* Hf2N2S (space group Immm, No. 71): PBEsol computed direct band gap 2.099 eV
* Al2O4Zn (space group Imma, No. 74): HSEsol computed direct band gap 5.119 eV
* Li3NbO4 (space group I4/mmm), at 3 GPa: evGW0@PBEsol computed direct band gap 3.222 eV
* CsO (space group Cmce), +2.25% uniaxial strain along [010]: HSE06 computed direct band gap 3.247 eV
* Ca3CdO4 (space group Pmmm, No. 47), -1.5% biaxial strain in the (001) plane: r2SCAN computed direct band gap 3.356 eV
* AgLu3O6 (space group P2/m, No. 10): PBEsol computed direct band gap 0.914 eV
* Al4As3BSb2 (space group R3m, No. 160): PBE0 computed direct band gap 0.501 eV
* Si2Sn (space group I-4m2, No. 119): HSE06 computed direct band gap 0.864 eV
* CsNaS (space group P63/mmc): DSH computed direct band gap 4.229 eV
* HgSc2SeTe3 (space group P1, No. 1), on the lattice of HgAl2SeTe3: vdW-DF-cx computed direct band gap 1.510 eV
* AgCdCuSiTe4 (space group I-4, No. 82): HSE06 computed direct band gap 1.163 eV
* BeS (space group F-43m, No. 216), on the lattice of BeSe: HSE06 computed direct band gap 5.530 eV
* InO3Sb (space group R3m, No. 160), at 1.5 GPa: r2SCAN0 computed direct band gap 5.870 eV
* B2PbSe4 (space group I422, No. 97): HSE06 computed direct band gap 2.815 eV
* BrGa2ITe2 (space group Cm, No. 8): PBEsol+D3(BJ) computed direct band gap 0.963 eV
* In3AlSe6 (space group R3), +1.5% biaxial strain in the (0001) plane: r2SCAN (remark: doubtful: the gap is so narrow that the bands may be crossed or inverted) computed direct band gap 0.298 eV
* Pb5SSe4 (space group R3m, No. 160): HISS computed direct band gap 2.153 eV, reciprocal of the direction-averaged inverse hole effective mass 0.575 m_0
* KOTl (space group R-3m, No. 166): rev-vdW-DF2 computed direct band gap 1.482 eV
* wurtzite CdS (space group P6_3mc, No. 186), +0.5% uniaxial strain along [1-100]: HSE06 computed direct band gap 1.975 eV [experiment: unstrained CdS (P63mc): band gap 2.5 eV (298 K)]
* MgZn2Se3 (space group Cmc21), on the lattice of MgZn2S3: optB88-vdW computed direct band gap 2.437 eV
* Mg2Se5Zn3 (space group R3m, No. 160): HSE06 computed direct band gap 2.672 eV
* KBC (space group P63/mmc): HSEsol computed direct band gap 1.575 eV, median optical transition energy 3.567 eV
* Ba2BiNbO6 (space group C2/m, No. 12), +1.6% uniaxial strain along [001], other dimensions held: HSE06 computed direct band gap 3.104 eV [experiment: Ba2BiNbO6 (double perovskite, R-3): smallest direct gap 3.24 eV (film, UV-vis transmission and reflection)]
* AlGa2N2P (space group Imm2, No. 44): WC (remark: doubtful: the gap is so narrow that the bands may be crossed or inverted) computed direct band gap 0.179 eV
* AlAs2Ga2P (space group P3m1, No. 156), +0.75% biaxial strain in the (0001) plane: evGW0@r2SCAN computed direct band gap 2.154 eV
* F6PTl (space group R-3m, No. 166), +1.6% biaxial strain in the (0001) plane, other dimensions held: HSE06 computed direct band gap 7.470 eV
* AgLaSe3Sr (space group Cmcm, No. 63): HSE06 computed direct band gap 2.582 eV, reciprocal of the direction-averaged inverse hole effective mass 0.669 m_0
* Br3IPd2Te2 (space group Pm, No. 6): rVV10 (remark: doubtful: the gap is so narrow that the bands may be crossed or inverted) computed direct band gap 0.618 eV
* AsCa2K2P (space group P4mm, No. 99): r2SCAN computed direct band gap 2.152 eV
* CdMg2Se5Zn2 (space group I-4m2, No. 119), on the lattice of Mg2CdZn2S5: MS-PBEl computed direct band gap 2.441 eV
* Al4N5Sc (space group I-4m2, No. 119): vdW-DF-cx computed direct band gap 2.644 eV [experiment: Al0.8Sc0.2N (alloy, P63mc): band gap 5.0 eV (film, absorption edge from spectroscopic ellipsometry)]
* CsIrS2 (space group P63/mmc): DD-r2SCANH computed direct band gap 2.288 eV